Computed values

[PBE+D3(BJ)] Ga4Te2SeS in P3m1, No. 156 (remark: without LO-TO splitting): highest-frequency Γ mode without LO–TO splitting = 295 cm-1
[PET-OMAD-S+D3(BJ) (machine-learned potential)] TlGaSSe in P-6m2, No. 187 (remark: without LO-TO splitting): highest-frequency Γ mode without LO–TO splitting = 292 cm-1
[PET-OMAD-S (machine-learned potential)] hexagonal CdSe: volume per atom = 28.2 Å3/atom [measured: volume 28.05 Å³/atom (diffraction)]
[PBEsol] Li3Zn in Fm-3m, No. 225: volume per atom = 15.9 Å3/atom
[PBE] Sn5As3 in R3m, No. 160: density of states within about 0.2 eV of the Fermi energy = 0.572 states/eV per atom
[r²SCAN] ZrWPBr in Pmm2, No. 25: theoretical energy band gap = 0.00 eV
[PBE+D3] Sn2GeSb in Cm: theoretical energy band gap = 0.00 eV
[PBE] Ga2AlN3 in R3, No. 146, (0001) in-plane biaxial strain of +1.2%: lowest zone-centre optic mode frequency (negative when imaginary) = 153.5 cm-1, average high-frequency dielectric constant = 5.510
[PBE+D3(BJ)] ordered HfS1.2Se0.8 in Cm, No. 8, (001)-plane biaxial strain: -3%, cell clamped out of plane (remark: doubtful: the gap is so narrow that the bands may be crossed or inverted): theoretical energy band gap = 0.09 eV [measured: unstrained HfS1.2Se0.8 (alloy, CdI2-type layered hexagonal, P-3m1): band gap 1.66 eV (300 K, optical absorption)]
[optB86b-vdW] MnNiH4 in P4/mmm, No. 123 (remark: doubtful: a reported test of magnetic order or of stability may not show what is said of it): spin polarization near E_F = -47.53 %, maximum local spin moment = 2.497 μB
[optB88-vdW] 3R-WS2 in R3m, at 0.5 GPa: theoretical energy band gap = 1.00 eV [measured: WS2 (3R, R3m) at ambient pressure: optical gap 2.07 eV]
[PET-OMat-S (machine-learned potential)] Pt4GeSi3 in Pm: lowest zone-centre optic mode frequency (negative when imaginary) = -29.73 cm-1
[PET-OMat-S (machine-learned potential)] MnFeCo2Ni4 in Pmm2, No. 25, uniaxial strain ∥ [001]: -0.5%: volume per atom = 11.1 Å3/atom
[HSE06] SnI4 in P-43m, No. 215: theoretical energy band gap = 1.84 eV [measured: SnI4 (Pa-3): optical gap 2.6 eV (film, UV-vis absorption)]
[r²SCAN] Ga2O2Se in I4/mmm, No. 139: theoretical energy band gap = 0.00 eV
[r²SCAN] ScAlB2N4 in P3m1, No. 156: harmonic mean of the directional hole effective masses = 0.812 m_e